Calculated properties

triclinic C6F8O4 in P-1, -1.5% strain applied along the [100] axis
functional: B3PW91
calculated bandgap: 4.73 eV

trigonal SiSb4Te7 in P-3m1
functional: vdW-DF3-opt2
formation enthalpy: -0.07 eV atom⁻¹

tetragonal ordered Hg0.6Zn0.4S in I-4m2, +1% strain applied along the [001] axis
functional: r²SCAN+rVV10
calculated bandgap: 0.56 eV

orthorhombic ordered K0.5Na2.5As in Immm
functional: LDA
remark: without LO-TO splitting
maximum zone-center phonon frequency (no LO-TO splitting): 254 cm⁻¹

orthorhombic Sc4N2Te3 in Pnma, +1.5% strain applied along the [100] axis
functional: HSE06
calculated smallest direct gap: 1.733 eV
strain energy Es: 1.415 meV atom⁻¹
uniaxial stress (tension positive): 1.334 GPa

orthorhombic N in Immm
functional: rev-vdW-DF2
calculated smallest direct gap: 7.427 eV
measured: N2 (Pa-3): optical gap 8.5 eV (film, 6 K, VUV absorption)

monoclinic PtAg2Sn4 in C2/m
functional: PBEsol
near-Fermi-level density of states (DOS, window half-width ≈ 0.2 eV): 0.326 states/eV per atom
shear modulus (VRH average): 28.92 GPa
modulus of elasticity (Hill average): 78.03 GPa
Poisson's ratio (Hill): 0.349
longitudinal acoustic velocity (polycrystalline average): 3.603 km/s
aggregate shear-wave velocity VS: 1.735 km/s

cubic Mg2SnSe4 in Fd-3m
functional: MACE-MPA-0 (machine-learned potential)
shear modulus (VRH average): 20.04 GPa
modulus of elasticity (Hill average): 52.99 GPa
c11: 68.21 GPa
c12: 40.25 GPa
c44: 25.51 GPa
Poisson's ratio (Hill): 0.322

Hf5Bi4 in I4/m, +1.6% biaxial strain in the (001) plane, other dimensions held
functional: r2SCAN
near-Fermi-level density of states (DOS, window half-width ≈ 0.2 eV): 0.887 states/eV per atom
strain energy Es: 5.004 meV atom⁻¹
mean in-plane stress σ∥ (positive = tensile): 1.911 GPa

monoclinic CsVAs2O7 in C2, (010) biaxial strain, ε∥ = +4.5%, ε⊥ = 0
functional: HSE06
calculated bandgap: 3.36 eV

RuSi2 in P4/mmm
functional: MACE-MPA-0 (machine-learned potential)
shear modulus (VRH average): 94.23 GPa
modulus of elasticity (Hill average): 244.7 GPa
c11: 328.8 GPa
c12: 120.3 GPa
c13: 131.3 GPa
c33: 408.2 GPa

BaLaMn2S5 in P4/mmm, at 8 GPa
functional: HSE06
calculated bandgap: 0.00 eV

tetragonal MnIrCoAl in P4/nmm, +2.4% strain applied along the [001] axis
functional: LDA
calculated bandgap: 0.00 eV

trigonal CoNiCu in P3m1, external pressure of 8 GPa
functional: optB88-vdW
near-Fermi-level density of states (DOS, window half-width ≈ 0.2 eV): 1.005 states/eV per atom
⟨vF⟩: 3.118 10⁵ m/s
electron spin polarization in an energy window around EF: -65.28 %
highest spin moment of any atom: 1.466 Bohr magnetons

orthorhombic ordered CdS0.25Se0.75 in Pmm2
functional: PBEsol
formation enthalpy: -0.58 eV atom⁻¹

Cs3ScF6 in Fm-3m, on the lattice of Cs3TbF6
functional: HSE06
calculated smallest direct gap: 7.973 eV